First-principles data

Ag2Cu3InSn2 (Pm) (at 4.5 GPa) was studied in r2SCAN+D3(BJ), where its N(E) within ~0.2 eV of EF equals 0.317 states/eV per atom. Within GGA-PBE, tetragonal KCuCl2 (P4/mmm, no. 123) (constrained to the AgCuCl2 lattice) is found to have a lowest optical phonon frequency at Γ (imaginary shown as negative) of -125.1 cm-1. trigonal LaYO3 (lanthanum yttrium oxide) (P3m1, no. 156) (uniaxial strain ∥ [1-100]: -1.2%) was studied in SevenNet-0 (machine-learned potential), where its elastic strain energy equals -0.040 meV per atom and its uniaxial stress (tension positive) equals -0.004 GPa. tetragonal InNaO (P4/mmm, no. 123) (+1% biaxial strain parallel to (001)) was studied in PET-OMAD-S (machine-learned potential), where its cell volume per atom equals 17.0 Å³ per atom. A sheet of SnCuO2 was studied in GGA-PBEsol (remark: doubtful), where its workfunction equals 5.14 eV. Within WC, rhombohedral InAlO3 (R32, no. 155) (remark: doubtful) is found to have a hole effective mass mh* harmonically averaged over directions of 1.730 m_e. orthorhombic YZnNi4 (Cmmm, no. 65) was studied in MACE-MPA-0 (machine-learned potential), where its formation energy equals -0.37 eV per atom. Within GW (G₀W₀@PBE), monoclinic Ge2Bi2Te5 (Cm, no. 8) (-2.4% biaxial strain parallel to (001)) (remark: doubtful: the k-points may have missed a band edge, or a crossing of bands) is found to have a calculated band gap of 0.42 eV. Within PBE+D3(BJ), tetragonal Li2Be2CSe (P4mm, no. 99) is found to have a formation energy of -0.35 eV per atom. Within GGA-PBEsol, trigonal FeNiTe2 (P-3m1, no. 164) is found to have a cell volume per atom of 17.1 Å³ per atom. orthorhombic Cd2SnGeAs4 (Aem2, no. 39) was studied in DFT-LDA, where its energy per atom referenced to the I-4 atomic arrangement equals 34.04 meV per atom. Within BLYP, monoclinic TaNbO5 (C2/m, no. 12) (+2% uniaxial deformation along [010], cell otherwise fixed) is found to have a calculated minimum direct band gap of 1.798 eV. Within Stillinger-Weber (force field), HgCd2SeTe2 (I-4m2) is found to have a B0 of 46 GPa. AuIn4 (I4/mmm) (on the lattice of CuIn4) was studied in GGA-PBE, where its average distance from each atom to its closest neighbor equals 3.108 Å and its average distance from the Au site to its 8 nearest neighbors equals 2.979 Å. Within GGA-PBEsol, rhombohedral Ni4GeSi3 (R3, no. 146) is found to have a formation energy of -0.41 eV per atom. wurtzite gallium(III) phosphide was studied in GGA-PBE, where its calculated minimum direct band gap equals 1.288 eV. Measurements on GaP (P63mc) find a band gap of 2.19 eV (nanostructure, film, 10 K, photoluminescence excitation).